DFT results

Formula  Space group  Case  observed  Functional  Remark  Result
Rb2PdI6  I4/m  (101) surface, 19.0 Å film  -  GGA-PBEsol  -  conduction band minimum below the vacuum level 5.05 eV
chalcopyrite copper aluminum diselenide  -  -  band gap = 2.67 eV (chalcopyrite)  r2SCAN+D3(BJ)-ATM  -  calculated widest band gap in the vicinity of the Fermi level 1.499 eV; calculated HOMO-LUMO energy gap ΔEHL 1.499 eV
rhombohedral Ca₃Y₃AgS₈  R3̄m, no. 166  neutral sulfur vacancy (5-fold site), pure-element reservoirs, 30-atom supercell  -  PET-MAD-S 1.6 (machine-learned potential)  -  ΔEf 3.81 eV
monoclinic NbVO₅  C2/m, no. 12  substitutional titanium impurity at the niobium site, 1 in every 6 substituted  -  rVV10  -  substitution energy 1.45 eV
trigonal ScAu₂Zn₂Ga  P3̄m1, no. 164  -  -  r2SCAN+SOC  -  N(E) within ~0.2 eV of EF 0.338 states/eV per atom
pyrite-type SiN₂  -  -  -  DSH  -  calculated widest band gap in the vicinity of the Fermi level 7.495 eV; calculated HOMO-LUMO energy gap ΔEHL 7.495 eV
monoclinic In₇GaSe₇S  Pm, no. 6  neutral indium vacancy (site 6 of 7), pure-element reservoirs, 32-atom supercell  -  HSE06+D3(BJ)  doubtful: it includes the strain energy of another functional's geometry  ΔEf 3.02 eV
Ga₂SeS  -  substitutional arsenic impurity at the sulfur site in a sheet, 1 in every 8 substituted  -  r2SCAN meta-GGA  -  conduction band minimum below the vacuum level 5.39 eV
CoNi4  I4/m  -  -  GGA-PBEsol  -  aggregate shear-wave velocity VS 3.503 km s⁻¹; ΘD (elastic) 533.2 K
monoclinic lithium yttrium tungstate (LiYW₂O₈)  P2/c, no. 13  neutral tungsten-on-yttrium antisite defect, pure-element reservoirs, 48-atom supercell  -  r2SCAN meta-GGA  -  ΔEf 7.26 eV
monoclinic Ba₂LaNbO₆  C2/m, no. 12  substitutional manganese impurity at the niobium site, 1 in every 4 substituted  -  vdW-DF  -  total spin moment per cell 2 Bohr magnetons; highest spin moment of any atom 1.954 Bohr magnetons
tetragonal Au₂PdSn (100) surface  I4̄m2, no. 119  slab thickness = 4.1 Å  -  HSE06 hybrid DFT  doubtful: it includes the strain energy of another functional's geometry  specific surface energy 0.89 J m⁻²
hexagonal TiCoSi  P6̄2m, no. 189  substitutional magnesium impurity at the titanium site, 11.1% Mg doping  -  r2SCAN meta-GGA  -  reflectance R at λ = 589 nm 54.94 %; n(589 nm) 3.547; Im(ñ) at 589 nm 3.288; n(193 nm) 1.945; Im(ñ) at 193 nm 1.987
monoclinic Mg₅Au₆Ga  C2/m, no. 12  neutral gallium-on-magnesium antisite defect (next to 8 Au, 2 Ga and 4 Mg), 24 atoms/cell  -  PBEsol+SOC  doubtful  N(E) within ~0.4 eV of EF 0.323 states/eV per atom
tetragonal AgSn₄Se₅ (110) surface  I4/m, no. 87  slab thickness = 19.6 Å  -  r2SCAN meta-GGA  -  calculated E_gap 0.00 eV
monoclinic Cu₂ZnSiSSe₃ (010) surface  Cm, no. 8  slab thickness = 15.4 Å  -  TM  -  conduction band minimum below the vacuum level 4.15 eV
tetragonal MgY₄Te₅  I4/m, no. 87  -  -  DFT-LDA  -  N(E) within ~0.2 eV of EF 0.593 states/eV per atom
rhombohedral perovskite potassium niobate  -  substitutional vanadium impurity at the niobium site, 25% V doping  -  HSE06 hybrid DFT  -  calculated widest band gap in the vicinity of the Fermi level 3.834 eV; calculated HOMO-LUMO energy gap ΔEHL 3.834 eV
rhombohedral Ba₂Pt₆GaGe  R3̄m, no. 166  neutral gallium-on-platinum antisite defect, 30 atoms/cell  -  GGA-PBEsol  -  N(E) within ~0.4 eV of EF 0.405 states/eV per atom
tetragonal Ag₁₄InSn  P4/mmm, no. 123  neutral silver vacancy (site 1 of 5), 32 atoms/cell  -  GGA-PBEsol  -  N(E) within ~0.4 eV of EF 0.293 states/eV per atom
Ga2Al3N4P  R3m  neutral N vacancy (site 2 of 4), 30-atom cell, from the pure elements  -  PET-OMAD-S (machine-learned potential)  -  ΔEf 3.08 eV
trigonal Cr₂PdTe₆  P3̄1m, no. 162  -  -  PBEsol+SOC  -  total magnetic moment per atom 0.58 μB per atom
calcium titanate-type magnesium aluminate  -  substitutional vanadium impurity at the magnesium site, 1 in every 10 substituted  -  r2SCAN meta-GGA  -  total spin moment per cell 3 Bohr magnetons; highest spin moment of any atom 2.341 Bohr magnetons
akimotoite (MgSiO3)  R-3  -  a = 4.728, c = 13.558 Å (single crystal, single-crystal X-ray diffraction)  r2SCAN meta-GGA  -  a-axis lattice constant 4.731 Å; unit-cell parameter c 13.56 Å
tetragonal V₃Mo₂Rh (110) surface  P4/mmm, no. 123  slab thickness = 6.4 Å  -  GGA-PBEsol  -  specific surface energy 2.87 J m⁻²
trigonal In₈P₅As₃  P3m1, no. 156  neutral indium vacancy (site 3 of 8), 48 atoms/cell  -  r2SCAN+D3(BJ)  doubtful: the moment doesn't fit the electron count, so bands are partly filled on this k-mesh  total spin moment per cell 1.22 Bohr magnetons; highest spin moment of any atom 0.487 Bohr magnetons
monoclinic Zr₂Ta₂MoC₅  C2/m, no. 12  neutral interstitial carbon, 30 atoms/cell  -  HSE03  -  N(E) within ~0.4 eV of EF 0.275 states/eV per atom
orthorhombic gadolinium scandate  -  substitutional erbium impurity at the gadolinium site, 1 in every 8 substituted  -  HSE06 hybrid DFT  -  calculated HOMO-LUMO energy gap ΔEHL 5.711 eV; total spin moment per cell 52 Bohr magnetons; highest spin moment of any atom 6.847 Bohr magnetons
orthorhombic Cu₅In  Cmmm, no. 65  -  -  vdW-DF-C09  doubtful: it includes the strain energy of another functional's geometry  ΔHf 0.06 eV per atom
tetragonal MgAgCu₂ (100) surface  I4̄m2, no. 119  slab thickness = 7.7 Å  -  r2SCAN meta-GGA  -  E_vac − EF 4.02 eV
Hf4ZrC4N  R3m  neutral Hf-on-Zr antisite, 40-atom cell  -  SOGGA  -  N(E) within ~0.4 eV of EF 0.156 states/eV per atom
monoclinic In₂BiSbS₄  P2/m, no. 10  -  -  MACE-MPA-0 (machine-learned potential)  -  mixing energy relative to InBiS₂ and InSbS₂ in the R3̄m structure 5.341 meV per atom